DFT results

r²SCAN+rVV10 predicts that Fr2KTlBr6 in Fm-3m has a formation energy of -1.5 eV per atom.
r2SCAN meta-GGA gives K2ThF7 in C2/c, monoclinic a mean Bader charge (K) of 0.91 e, a mean Bader charge (Th) of 3.02 e and a mean Bader charge (F) of -0.69 e.
r²SCAN+rVV10 gives Ba2Cu2ThSe5 in C2/m, monoclinic a mean Bader basin volume (Ba) of 26.7 Å³, a mean Bader basin volume (Cu) of 14.7 Å³, a mean Bader basin volume (Th) of 21.4 Å³ and a mean Bader basin volume (Se) of 31.7 Å³.
r2SCAN meta-GGA predicts that Na2NpN3 in C2/m, monoclinic has a hole mass (at 7° from the normal to the bc plane) of 1.3 m_e, a hole mass (along b) of 1.4 m_e and a hole mass (at 7° from c) of 4.0 m_e.
r2SCAN meta-GGA predicts that CaCuGe2O6 in C2/c has a volume of 13 Å³ per atom. In the lab, CaCuGe2O6 (P21/c) shows a volume of 11.70 Å³/atom (100 K, diffraction).
r²SCAN+rVV10 gives C8H18N3OP in P-1, triclinic an elastic constant (C24) of 0.3 GPa, an elastic constant (C25) of 0.0 GPa, an elastic constant (C26) of -1.8 GPa, an elastic constant (C34) of -1.7 GPa, an elastic constant (C35) of -2.4 GPa and an elastic constant (C36) of -1.2 GPa.
r2SCAN meta-GGA gives BaLa(BO3)2 in R-3, rhombohedral an elastic constant (C11) of 122 GPa, an elastic constant (C12) of 64.5 GPa, an elastic constant (C13) of 61.3 GPa, an elastic constant (C33) of 76.6 GPa, an elastic constant (C44) of 25.0 GPa and an elastic constant (C14) of 14.8 GPa.
r2SCAN meta-GGA gives Ni3Co3Te8 in R-3m, rhombohedral an electrons per atom (filled shells, Ni 3d) of 8.9, a band centre from the Fermi level (filled shells, Ni 3d) of -2.02 eV, an electrons per atom (filled shells, Co 3d) of 8.0, a band centre from the Fermi level (filled shells, Co 3d) of -1.81 eV, an electrons per atom (filled shells, Te 5s) of 1.8 and a band centre from the Fermi level (filled shells, Te 5s) of -11.91 eV.
r²SCAN+U predicts that Sr3Cr2HfO9 in C2 has a field gradient Vzz (Cr) of -6.79 ×10²¹ V/m², a field gradient's asymmetry (Cr) of 0.22, a quadrupole coupling size (Cr) of 24.6 MHz, a highest NQR line (Cr) of 12.4 MHz, a field gradient Vzz (Hf) of 3.95 ×10²¹ V/m² and a field gradient's asymmetry (Hf) of 0.97.
r²SCAN+U+rVV10 predicts that ZnFeI4 in I-4 has an electron effective mass of 24.00 electron masses.
r2SCAN meta-GGA gives C15 NbCo2 in Fd-3m a mean spins with what they induce (Co) of 1.66 μB.
r2SCAN meta-GGA predicts that CrRh3 in Pmmn, orthorhombic has a states at the Fermi level of 1.10 per eV per atom.
HSE06 hybrid DFT gives NaIrF5 in C2/c, monoclinic a computed least direct gap of 2.37 eV.
r²SCAN+U predicts that Ni4CoO8 in C2/m, monoclinic has a resistivity times mean free path along worst axis of 42.7 ×10⁻¹⁶ Ω m² and a spin polarisation of current of 100 %.
r2SCAN meta-GGA gives Ba2Ag2ZnO2Se2 in Cmce an electron mass (along c) of 0.29 m_e, an electron mass (along b) of 0.29 m_e and an electron mass (along a) of 0.31 m_e.
r2SCAN meta-GGA gives Ba2ZnAl4Ge3 in P-4m2, tetragonal a field gradient Vzz (Ba) of -2.00 ×10²¹ V/m², a field gradient's asymmetry (Ba) of 0.18, a quadrupole coupling size (Ba) of 11.4 MHz, a highest NQR line (Ba) of 5.75 MHz, a field gradient Vzz (Zn) of -4.89 ×10²¹ V/m² and a field gradient's asymmetry (Zn) of 0.00.